First-principles data

When hafnium molybdenum nitride (HfMoN2) (#187) is calculated with PBEsol, the E_f is -0.99 eV atom⁻¹. When cubic sodium zinc fluoride is calculated with PET-OMAD-S (machine-learned potential), the longitudinal sound speed in the polycrystalline material is 5.702 km s⁻¹, the transverse wave speed c_T in a polycrystalline solid is 2.871 km s⁻¹ and the Debye temperature from elastic constants is 410.5 K. As measured, ZrP (Fm-3m) has a volume of 18.30 Å³/atom (diffraction). When ZrP (Fm-3m) is calculated with PET-OMAD-S (machine-learned potential), the volume is 17.9 A^3/atom. When CaCl2-type CaBr2 (Pnnm) is calculated with GW (G0W0@PBE), the calculated electronic band gap is 6.84 eV. In the lab, unstrained InP (F-43m) shows a volume of 25.27 Å³/atom (diffraction). When zinc-blende InP (F-43m) (-2.4% uniaxial strain along [111]) is calculated with PBE, the volume is 26.1 A^3/atom. When the Ni-Cu-Al compound NiCuAl2 (#123) is calculated with BLYP, the calculated electronic band gap is 0.00 eV. When α-tantalum hemicarbide (#164) (at 6 GPa) is calculated with PBEsol, the DOS within ~0.2 eV of E_F is 0.229 states/eV per atom, the ⟨v_F⟩ is 4.417 10⁵ m/s, the isotropically averaged Drude plasma energy is 3.653 eV, the intraband plasma energy for polarisation parallel to the basal plane is 3.529 eV, the mean ρ_0 × λ over crystal directions is 22.29 10⁻¹⁶ Ω m² and the ρλ perpendicular to the c-axis is 23.81 10⁻¹⁶ Ω m². We ran LDA on indium gallium phosphide (InGaP2) (#156) and found that its harmonic mean of the directional hole effective masses is 0.175 m₀. When ScAu2In (Fm-3m) is calculated with PET-OMAD-S (machine-learned potential), the E_f is -0.66 eV atom⁻¹. As measured, ZnO (P63mc) at ambient pressure has a volume of 11.90 Å³/atom (293 K, diffraction). When zinc-blende ZnO (at 4 GPa) is calculated with PBEsol, the volume is 11.5 A^3/atom. When molybdenum phosphide (MoP) (#187) is calculated with LDA (VWN), the ρλ perpendicular to the c-axis is 12.31 10⁻¹⁶ Ω m² and the c-axis resistivity–mean free path product is 8.844 10⁻¹⁶ Ω m². When W2RhAl5 (P4/mmm) is calculated with PBEsol, the volume is 14.7 A^3/atom. Experimentally, HfO2 (P21/c) has a band gap of 6.0 eV (monoclinic, approximate). We ran HSE06@PBE on monoclinic HfO2 (P21/c) and found that its calculated electronic band gap is 5.89 eV. We ran r2SCAN on zirconium titanium nitride (ZrTiN2) (#187) (on the lattice of ZrMoN2) and found that its lowest Γ-point phonon frequency excluding acoustic modes (imaginary reported as negative) is 177.3 cm⁻¹, its phonon-limited basal-plane resistivity at room temperature is 44.92 μΩ·cm, its phonon resistivity ρ_ph parallel to c at room temperature is 27.32 μΩ·cm, its EPC constant λ is 0.697 and its conduction-electron mean free path at room temperature is 3.354 nm. When AlB2-type VB2 (P6/mmm) is calculated with PBEsol, the ρλ perpendicular to the c-axis is 7.546 10⁻¹⁶ Ω m² and the c-axis resistivity–mean free path product is 6.466 10⁻¹⁶ Ω m². Measurements on TaNbMo (bcc, Im-3m) find a bulk modulus of 174 GPa (polycrystal, as laser-clad deposit, some gas porosity). We ran PBEsol on TaNbMo (P3m1) and found that its bulk elastic modulus is 218 GPa.